First-principles data

Formula	Case	Functional	Result	expt.
fcc Ni	-	PW91	density of electronic states g(E) within roughly 0.2 eV on either side of the Fermi level 1.662 states/eV per atom; mean Fermi velocity ⟨v_F⟩ 2.838 10⁵ m/s; spin polarization near E_F -79.26 %; highest spin magnetic moment among all atomic sites 0.700 μ_B	ordered moment = 0.62 μB (for Ni, neutron scattering)
Pb2SSe	sheet, +0.5% biaxial strain in its plane	PBEsol	calculated band gap E_g 1.3 eV	-